Calculated properties

Calculations on TiBiFe₂O₆ (R3, rhombohedral) (at 6 GPa) with DFT-PBEsol (remark: not the ground state) yield a net magnetic moment of 0.90 μB per atom.

Calculations on PtPdSi₂ (Pmn2₁, orthorhombic) (-3% uniaxial strain along [100]) with DFT-r2SCAN yield a density of states within about 0.2 eV of the Fermi level of 0.269 states/eV per atom, an energy relative to the unstrained cell of 4.679 meV/atom and a uniaxial stress, positive in tension of -3.255 GPa.

With DFT-r2SCAN, we obtain for Sn₂CGe (R3m, rhombohedral) (+2% uniaxial strain along [1-100]) a density of states within about 0.2 eV of the Fermi level of 0.157 states/eV per atom and a mean Fermi velocity of 4.278 10⁵ m/s.

Calculations on ScTaCl₈ (P2, monoclinic) with GLLB-SC (remark: doubtful) yield a hole mass (harmonic mean over directions) of 2.303 m_e.

With SevenNet-l3i5 (machine-learned potential), we obtain for NiAs-type PtBi (P6₃/mmc, hexagonal) a formation energy of -0.29 eV per atom.

With PET-MAD-S 1.6 (machine-learned potential), we obtain for LiAgCl₂ (I4₁/amd, tetragonal) a volume of 19.6 Å³ per atom.

Calculations on Ba2LaCu3O7 (Pmmm) (+3% biaxial strain in the (001) plane, other dimensions held) with DFT-r2SCAN (remark: doubtful) yield a density of states within about 0.4 eV of the Fermi level of 0.347 states/eV per atom and an energy relative to the unstrained cell of 22.56 meV/atom.

With DFT-PBE, we obtain for Sr₃AsBi (Pm-3m, cubic) a formation energy of -0.88 eV per atom.

Calculations on Heusler MnRh2Ge (Fm-3m) with LAK yield a net magnetic moment of 1.26 μB per atom. In the lab, it shows a net moment of 1.16 μB/atom.

Calculations on CdZnSeTe (R3m, rhombohedral) with DFT-PBE yield a lattice constant a of 4.368 Å, a lattice constant c of 21.36 Å, a density of 5.425 g/cm³ and a mean distance to the nearest neighbour of 2.578 Å.

Calculations on HfZr₃O₈ (Cmmm, orthorhombic) (at 2 GPa) with DFT-PBEsol (remark: doubtful) yield a hole mass (harmonic mean over directions) of 0.699 m_e.

With revPBE, we obtain for Pd (Fm-3m) (-3% biaxial strain in the (110) plane) a density of states within about 0.2 eV of the Fermi level of 1.901 states/eV per atom and a mean Fermi velocity of 3.293 10⁵ m/s.